First-principles data

We ran PBE+D3 on CrBr3 [R-3] (remark: D3 may have made this false; without LO-TO splitting) and found that its highest zone-center phonon frequency is 295 cm⁻¹. As measured, CrBr3 (R-3) has a highest zone-centre phonon of 278 cm⁻¹ (rhombohedral BiI3 type, single crystal, Raman spectroscopy).
We ran revTPSS on K [Im-3m] and found that its lattice constant a is 5.320 Å. As measured, it has a = 5.33 Å (bcc, 300 K).
We ran optB88-vdW on orthorhombic cesium lead bromide (remark: it relaxed far from the starting structure) and found that its calculated least direct gap is 2.12 eV.
When yttrium manganite [P6₃cm] (at the r2SCAN+U geometry) is calculated with HSE06, the calculated band gap is 2.59 eV. Experiment gives YMnO3 (P63cm) an optical gap of 1.28 eV (hexagonal, single crystal, 298 K, absorption edge).
When sellaite (magnesium fluoride) is calculated with PBEsol, the calculated band gap is 6.89 eV. Measurements on MgF2 (P42/mnm) find a band gap of 12.4 eV (reflectance).
We ran HSE06+D3 on B1 lithium chloride (remark: of the electrons alone, at long wavelengths) and found that its refractive index is 1.71 and its birefringence is 0.000. Measurements on LiCl (Fm-3m) find a refractive index of 1.662 (at 589 nm, 298 K).
We ran RPBE on CsBi₃Se₅ [Pnma] and found that its formation energy is -0.55 eV per atom.
We ran revPBE+D3 on PbAlO(BO₃) [Pnma] and found that its formation energy is -2.27 eV per atom.